DFT results

Na2Li2TaNb3O12 (R3, no. 146)
functional: MACE-MPA-0 (machine-learned potential)
mean atomic volume: 12 Å³/atom

HfSTe (P3m1, no. 156)
functional: PBE+D3(BJ)
mean atomic volume: 25 Å³/atom

AgO4I (I41/a)
functional: GGA-PBEsol
mean atomic volume: 14 Å³/atom
experimental value: volume = 14.51 Å³/atom (diffraction)

face-centered cubic gold
functional: SevenNet-0 (machine-learned potential)
mean atomic volume: 18 Å³/atom
experimental value: volume = 16.96 Å³/atom (diffraction)